Computed values

Formula  Symmetry  System  Method  Remark  Result  observed
CdCl2  R-3m  +3% shear strain between [0001] and [1-100]  LDA  -  theoretical smallest direct gap 3.287 eV  unstrained CdCl2 (R-3m): band gap = 6.4 eV (single crystal, near-normal-incidence reflectance)
monoclinic SnZnSi2O6  C2/c  ε_biax = +2.25% in the (100) plane, all other strains zero  r2SCAN  -  theoretical smallest direct gap 3.715 eV  -
tetragonal WAl  P4/mmm  -  r2SCAN  doubtful: the cell is unstable against strain in DFT  elastic constant C11 477.1 GPa; elastic constant C12 58.48 GPa; elastic constant C13 119.2 GPa; elastic constant C33 327.6 GPa; elastic constant C44 87.86 GPa  -
GaS  R3m  -  PBE+D3(BJ)  -  density 3.951 g/cm³; mean distance to the nearest neighbour 2.341 Å; lattice constant a 3.588 Å; lattice constant c 23.02 Å; mean distance from the S site to its 3 nearest neighbours 2.341 Å  a = 3.601, c = 23.38 Å (3-layer polytype, powder, X-ray diffraction); GaS (P63/mmc): density = 3.86 g/cm³ (298 K)
monoclinic ordered Cd0.5Zn0.5MoO4  P2  -  PET-OMat-S (machine-learned potential)  -  volume 12 Å³ per atom  -
orthorhombic TaVO5  Pmn21  -  PBE  -  formation energy -2.6 eV per atom  -
orthorhombic Ta2WMo2  Fmmm  (001)-plane biaxial strain: -1.5%  rSCAN  -  density of states within about 0.2 eV of the Fermi level 0.525 states/eV per atom; energy relative to the unstrained cell 9.581 meV/atom; mean in-plane stress, positive in tension -6.314 GPa  -
orthorhombic VMo2Si6  Fmmm  (100)-plane biaxial strain: -1.5%  PBE  -  density of states within about 0.2 eV of the Fermi level 0.344 states/eV per atom; energy relative to the unstrained cell 9.915 meV/atom; mean in-plane stress, positive in tension -8.227 GPa  -
trigonal ordered MoS0.25Se1.75  P3m1  (0001)-plane biaxial strain: -2%  HSE06@PBE  -  theoretical band gap 1.2 eV  -
LaAgCrO4  P4/nmm  -  PBE+U  -  lattice constant a 3.960 Å; lattice constant c 12.35 Å  -
trigonal Al6P5As  P3m1  -  GFN1-xTB (tight binding)  -  lowest optical phonon at the zone centre (negative if imaginary) 47.67 cm⁻¹  -
trigonal ordered CdS0.25Se0.25Te0.5  P3m1  -  HSE06@PBE  -  theoretical band gap 0.8 eV  -
trigonal SnZrWTe6  P3m1  -  LDA  doubtful: it includes the strain energy of another functional's geometry  formation energy -0.2 eV per atom  -
tetragonal Ba2AlTaSe6  P4/mmm  under an applied pressure of 3 GPa  PBE  -  volume 26 Å³ per atom  -
VTiC2  P4/mmm  -  PBE  -  lowest optical phonon at the zone centre (negative if imaginary) 278.2 cm⁻¹  -
rhombohedral iron sesquisulfide  R-3c  +3% axial strain along [0001] at fixed cross-section  PBEsol  -  energy relative to the unstrained cell 7.522 meV/atom; uniaxial stress, positive in tension 6.081 GPa  -
Mn2AlSb  P21  -  MACE-MPA-0 (machine-learned potential)  -  bulk modulus 85 GPa  -
orthorhombic ordered SnS0.5Se0.5  Pmn21  (010)-plane biaxial strain: +2%  rev-vdW-DF2  -  volume 27 Å³ per atom  -
tetragonal TiNb  I41/amd  -  PET-MAD-S 1.6 (machine-learned potential)  -  formation energy 0.1 eV per atom  -
cubic ordered InAs0.75P0.25  P-43m  -  PBE+D3(BJ)  -  volume 28 Å³ per atom  -
cubic Be5Pd  F-43m  -  PBE  -  bulk modulus 149 GPa  -
orthorhombic ordered Sn0.5Si0.5O2  C2221  -  rSCAN  -  theoretical band gap 3.6 eV  -
hexagonal Pd3Ni3GeSi2  P-6  (0001)-plane biaxial strain: -2%  WC  -  density of states within about 0.2 eV of the Fermi level 0.272 states/eV per atom; mean in-plane stress, positive in tension -3.670 GPa  -
trigonal ordered In0.25Ga0.75Se0.75S0.25  P3m1  (0001)-plane biaxial strain: -1.6%  PBE+D3(BJ)  -  strain normal to the (0001) plane 0.940 %  -
monoclinic ordered Sn0.5Ge0.25Si0.25O2  C2/m  -  PBEsol  -  theoretical smallest direct gap 1.409 eV  -
trigonal AlBP2  P3m1  (0001)-plane biaxial strain: -2%  SCAN  doubtful  electron effective mass 0.39 electron masses  -
Bi3Sb3Se2STe6  -  free-standing 2D crystal, uniaxially strained in-plane by +3%, normal to a shortest lattice vector  PBE  doubtful  electron affinity 5.1 eV  -
trigonal IrCoNiSi6  P3m1  -  MACE-MPA-0 (machine-learned potential)  without LO-TO splitting  highest zone-center phonon 360 cm⁻¹  -
orthorhombic ordered W0.5Mo0.5  Cmmm  +1.5% uniaxial strain parallel to [001]  PBE  -  volume 16 Å³ per atom  -
cubic zinc(II) oxide  F-43m  -  PBE  without LO-TO splitting  highest zone-center phonon 359 cm⁻¹  ZnO (P63mc): highest zone-centre phonon = 551.7 cm⁻¹ (single crystal, 10 K, inelastic neutron scattering)
monoclinic BiGaO3  C2/m  -0.8% uniaxial strain parallel to [001]  PBE  -  energy relative to the unstrained cell 0.528 meV/atom; uniaxial stress, positive in tension -1.327 GPa  -
CuInSnO4  Pmc21  -  PBEsol  doubtful  density of states within about 0.4 eV of the Fermi level 0.127 states/eV per atom  -